Computed values

We ran rev-vdW-DF2 on trigonal Sc2Ge2Te5 (P-3m1) and found that its unit-cell edge length a is 4.169 Å, its c-axis lattice parameter is 17.06 Å, its theoretical density is 5.646 g/cm^3 and its mean distance to the closest neighbouring atom is 2.916 Å. We ran DFT-PBE on fcc Co (uniaxial strain ∥ [111]: +1%) and found that its unit-cell edge length a is 3.530 Å, its theoretical density is 8.903 g/cm^3, its mean distance to the closest neighbouring atom is 2.486 Å, its shortest Co–X distance (X in the first shell) is 2.486 Å, its maximum first-shell bond length around cobalt is 2.506 Å and its average transverse strain is -0.211 %. When unstrained Co (fcc, Fm-3m) is measured, the density is 8.8 g/cm³ (298 K). When unstrained Co (β, fcc, Fm-3m) is measured, a = 3.548 Å (in vacuo). We ran DFT-PBEsol on orthorhombic Ta3MoO8 (Immm) (at 20 GPa) and found that its unit-cell edge length a is 5.557 Å, its unit-cell parameter b is 6.820 Å, its c-axis lattice parameter is 6.837 Å, its theoretical density is 9.828 g/cm^3 and its mean distance to the closest neighbouring atom is 1.954 Å. We ran DFT-PBE on tetragonal Ca2Mn6As5 (I4/mmm) and found that its unit-cell edge length a is 3.862 Å and its c-axis lattice parameter is 29.88 Å. When monoclinic ordered Zr0.5Ti0.5Si2 (P2/c) is calculated with DFT-PBEsol, the unit-cell edge length a is 4.873 Å, the unit-cell parameter b is 8.721 Å, the c-axis lattice parameter is 4.873 Å, the theoretical density is 4.619 g/cm^3, the mean distance to the closest neighbouring atom is 2.561 Å and the lattice parameter β (conventional cell) is 119.2 deg. We ran DFT-PBEsol on NbTiV2Si4 (Pmmm) and found that its unit-cell edge length a is 3.411 Å, its unit-cell parameter b is 4.302 Å, its c-axis lattice parameter is 7.461 Å, its theoretical density is 5.383 g/cm^3, its mean distance to the closest neighbouring atom is 2.494 Å and its shortest Nb–X distance (X in the first shell) is 2.605 Å. We ran DFT-PBE on LaYAl2O6 (P4/mmm) and found that its unit-cell edge length a is 3.764 Å, its c-axis lattice parameter is 7.526 Å, its theoretical density is 5.883 g/cm^3 and its mean distance to the closest neighbouring atom is 2.026 Å. We ran PBE+D3(BJ) on orthorhombic CoSnH3 (Cmcm) and found that its unit-cell edge length a is 3.237 Å, its unit-cell parameter b is 13.18 Å, its c-axis lattice parameter is 4.684 Å, its theoretical density is 6.006 g/cm^3 and its mean distance to the closest neighbouring atom is 1.482 Å. We ran DFT-PBE on TiWO5 (Pmn21) (+1% biaxial strain in the (001) plane) and found that its unit-cell edge length a is 3.840 Å, its unit-cell parameter b is 3.979 Å, its c-axis lattice parameter is 12.55 Å, its theoretical density is 5.397 g/cm^3, its mean distance to the closest neighbouring atom is 1.804 Å and its shortest W–X distance (X in the first shell) is 1.753 Å. When ScInAlN3 (P3m1) (-1.5% uniaxial strain along [1-100]) is calculated with DFT (LDA), the unit-cell edge length a is 3.068 Å, the c-axis lattice parameter is 7.572 Å, the theoretical density is 6.095 g/cm^3, the mean distance to the closest neighbouring atom is 2.128 Å, the shortest N–X distance (X in the first shell) is 2.059 Å and the maximum first-shell bond length around nitrogen is 2.293 Å. We ran DFT (LDA) on HfVGeO6 (P3m1) (at 10 GPa) and found that its unit-cell edge length a is 3.381 Å, its c-axis lattice parameter is 8.132 Å, its theoretical density is 8.208 g/cm^3, its mean distance to the closest neighbouring atom is 1.981 Å and its average distance from the Ge site to its 8 nearest neighbors is 2.030 Å. We ran DFT-PBE on Cs2BaPbCl6 (P4/mmm) (at 4 GPa) and found that its unit-cell edge length a is 5.613 Å, its c-axis lattice parameter is 11.21 Å, its theoretical density is 3.871 g/cm^3, its mean distance to the closest neighbouring atom is 2.999 Å, its shortest Pb–X distance (X in the first shell) is 2.725 Å and its maximum first-shell bond length around lead is 2.807 Å. When trigonal Co5Pt2Cu (P3m1) (under biaxial strain of +0.5% in the (0001) plane) is calculated with DFT-PBEsol, the unit-cell edge length a is 2.609 Å, the c-axis lattice parameter is 16.38 Å, the theoretical density is 12.87 g/cm^3, the mean distance to the closest neighbouring atom is 2.493 Å, the shortest Co–X distance (X in the first shell) is 2.396 Å and the maximum first-shell bond length around cobalt is 2.636 Å. We ran PBE+D3(BJ) on Ta3NbS8 (Pmm2) (+0.5% biaxial strain in the (010) plane) and found that its unit-cell edge length a is 3.315 Å, its unit-cell parameter b is 11.63 Å, its c-axis lattice parameter is 5.751 Å, its theoretical density is 6.681 g/cm^3, its mean distance to the closest neighbouring atom is 2.467 Å and its shortest Ta–X distance (X in the first shell) is 2.457 Å. When monoclinic CuF2 (uniaxial strain ∥ [001]: -1.5%) is calculated with DFT-PBE (remark: not the ground state), the unit-cell edge length a is 3.359 Å, the unit-cell parameter b is 4.644 Å, the c-axis lattice parameter is 5.328 Å, the theoretical density is 4.684 g/cm^3, the mean distance to the closest neighbouring atom is 1.944 Å and the shortest F–X distance (X in the first shell) is 1.944 Å. Experiment gives CuF2 (P21/c) a = 3.302, b = 4.56, c = 5.352 Å (295 K, powder X-ray diffraction, on the paper's own axes). Experiment gives unstrained CuF2 (P21/c) a density of 4.85 g/cm³. We ran DFT-PBEsol on tetragonal Bi2CdO4 (I4/mmm) (at 4 GPa) and found that its unit-cell edge length a is 4.167 Å, its c-axis lattice parameter is 11.65 Å, its theoretical density is 9.755 g/cm^3 and its mean distance to the closest neighbouring atom is 2.258 Å. When tetragonal CuS (P42/mmc) (under biaxial strain of +1% in the (001) plane) is calculated with DFT-PBEsol, the unit-cell edge length a is 3.460 Å, the c-axis lattice parameter is 5.883 Å, the theoretical density is 4.509 g/cm^3, the mean distance to the closest neighbouring atom is 2.271 Å, the shortest S–X distance (X in the first shell) is 2.271 Å and the maximum first-shell bond length around sulfur is 2.271 Å. Experiment gives unstrained CuS (covellite, P63/mmc) a density of 4.682 g/cm³ (X-ray). We ran PBE+U on tetragonal RbFe3F10 (I-42m) and found that its unit-cell edge length a is 7.633 Å and its c-axis lattice parameter is 10.81 Å. When Zn2HfSnN4 (Pc) (at 8 GPa) is calculated with DFT-PBE, the unit-cell edge length a is 5.390 Å, the unit-cell parameter b is 6.668 Å, the c-axis lattice parameter is 5.843 Å, the theoretical density is 7.653 g/cm^3, the mean distance to the closest neighbouring atom is 2.031 Å and the shortest Sn–X distance (X in the first shell) is 2.053 Å. We ran DFT-PBEsol on monoclinic Pt3NiGeSi3 (Pm) (at 4 GPa) and found that its unit-cell edge length a is 5.422 Å, its unit-cell parameter b is 3.550 Å, its c-axis lattice parameter is 5.905 Å, its theoretical density is 11.70 g/cm^3, its mean distance to the closest neighbouring atom is 2.367 Å and its shortest Pt–X distance (X in the first shell) is 2.336 Å. When monoclinic Gd2Mn3Sb4S12 (Cm) is calculated with PBE+U, the unit-cell edge length a is 19.99 Å, the unit-cell parameter b is 3.867 Å, the c-axis lattice parameter is 14.90 Å and the lattice parameter β (conventional cell) is 126.8 deg. We ran DFT-PBEsol on ilmenite-type ZnSnO3 (R-3) (under biaxial strain of +1% in the (0001) plane) and found that its unit-cell edge length a is 5.369 Å, its c-axis lattice parameter is 13.91 Å, its theoretical density is 6.659 g/cm^3, its mean distance to the closest neighbouring atom is 2.042 Å, its shortest Sn–X distance (X in the first shell) is 2.059 Å and its maximum first-shell bond length around tin is 2.134 Å. Experimentally, unstrained ZnSnO3 (ilmenite, R-3) has a = 5.284, c = 14.091 Å (powder X-ray diffraction). When tetragonal Sr2ZrRuO6 (P4/mmm) (P4/mmm symmetry prior to optimization) is calculated with DFT-PBE, the unit-cell edge length a is 4.079 Å, the c-axis lattice parameter is 8.127 Å, the theoretical density is 5.693 g/cm^3, the mean distance to the closest neighbouring atom is 2.174 Å and the d_min(Ru–any atom) is 1.972 Å. When paraelectric LiNbO3 (R-3c) (at 5 GPa) is calculated with DFT-PBEsol, the unit-cell edge length a is 5.132 Å, the c-axis lattice parameter is 13.50 Å, the theoretical density is 4.785 g/cm^3, the mean distance to the closest neighbouring atom is 1.933 Å, the shortest O–X distance (X in the first shell) is 1.924 Å and the maximum first-shell bond length around oxygen is 1.968 Å. Experiment gives LiNbO3 (R-3c) at ambient pressure a = 5.138, c = 13.499 Å (diffraction). Experiment gives LiNbO3 (R3c) at ambient pressure a density of 4.65 g/cm³ (single crystal, 298 K). We ran DFT-PBE on tetragonal DyFe4Ge2 (P42/mnm) and found that its unit-cell edge length a is 7.223 Å and its c-axis lattice parameter is 3.801 Å. Experimentally, it has a = 7.303, c = 3.865 Å (ZrFe4Si2 type). When trigonal Ga4N3Sb (P3m1) is calculated with r²SCAN+rVV10, the unit-cell edge length a is 3.164 Å, the c-axis lattice parameter is 14.07 Å, the theoretical density is 6.027 g/cm^3, the mean distance to the closest neighbouring atom is 2.043 Å, the shortest Ga–X distance (X in the first shell) is 1.937 Å and the maximum first-shell bond length around gallium is 1.991 Å. When CrPdOSe (Pm) (+1.6% uniaxial strain along [001]) is calculated with DFT (LDA), the unit-cell edge length a is 5.105 Å, the unit-cell parameter b is 3.015 Å, the c-axis lattice parameter is 7.247 Å, the theoretical density is 7.786 g/cm^3, the mean distance to the closest neighbouring atom is 2.071 Å and the shortest Pd–X distance (X in the first shell) is 2.056 Å. We ran DFT-PBE on Ti2PtPdSi4 (Pm) and found that its unit-cell edge length a is 5.522 Å, its unit-cell parameter b is 3.746 Å, its c-axis lattice parameter is 6.078 Å, its theoretical density is 6.731 g/cm^3, its mean distance to the closest neighbouring atom is 2.482 Å and its lattice parameter β (conventional cell) is 90.79 deg. We ran DFT-PBEsol on Zn2SeTe (P2) and found that its unit-cell edge length a is 7.110 Å, its unit-cell parameter b is 4.105 Å, its c-axis lattice parameter is 9.278 Å, its theoretical density is 6.205 g/cm^3, its mean distance to the closest neighbouring atom is 2.519 Å and its lattice parameter β (conventional cell) is 90.19 deg. We ran DFT-PBE on rhombohedral Sr2F3Cl (R3m) (at 2 GPa) and found that its unit-cell edge length a is 4.127 Å, its c-axis lattice parameter is 24.18 Å, its theoretical density is 3.739 g/cm^3, its mean distance to the closest neighbouring atom is 2.509 Å and its average distance from the Sr site to its first coordination shell is 2.509 Å. We ran DFT-PBE on monoclinic ordered Sc0.25Ga0.25Al0.5N (Cm) (at 10 GPa) and found that its unit-cell edge length a is 11.63 Å, its unit-cell parameter b is 3.190 Å, its c-axis lattice parameter is 5.526 Å, its theoretical density is 4.134 g/cm^3, its mean distance to the closest neighbouring atom is 1.902 Å and its shortest Al–X distance (X in the first shell) is 1.858 Å. When rhombohedral BiFeO3 (R3c) (under biaxial strain of -1% in the (0001) plane) is calculated with DFT-PBEsol (remark: not the ground state), the unit-cell edge length a is 5.399 Å, the c-axis lattice parameter is 13.52 Å, the theoretical density is 9.135 g/cm^3, the mean distance to the closest neighbouring atom is 2.018 Å, the shortest Fe–X distance (X in the first shell) is 1.932 Å and the maximum first-shell bond length around iron is 1.971 Å. Experimentally, unstrained BiFeO3 (R3c) has a density of 8.4 g/cm³. Experimentally, unstrained BiFeO3 (rhombohedrally distorted perovskite, R3c) has a = 5.571, c = 13.868 Å (single crystal, 300 K, hexagonal setting, single-crystal X-ray diffraction).